Simulation summary

Sr₂CoPdN [P4/mmm] | r²SCAN | mean atomic volume 20.2 Å^3/atom
Y₂C [P6₃/mmc] | PET-OMAD-S (machine-learned potential) | mean atomic volume 22.6 Å^3/atom [experimental value: Y2C (R-3m): volume = 22.71 Å³/atom (diffraction)]
In₃SbSe₂ [I4/mmm], under uniaxial strain of +0.8% in the [110] direction | LDA | mean atomic volume 25.0 Å^3/atom
Pb₃Zn₂Te₅ [C2/m] | PET-OMAD-S (machine-learned potential) | mean atomic volume 28.8 Å^3/atom